DFT results

Formula  Symmetry  expt.  Method  Formation energy [eV per atom]
B2 RhAl  Pm-3m  formation enthalpy = -212.7 kJ/mol (powder, direct synthesis calorimetry)  optB86b-vdW  -1.1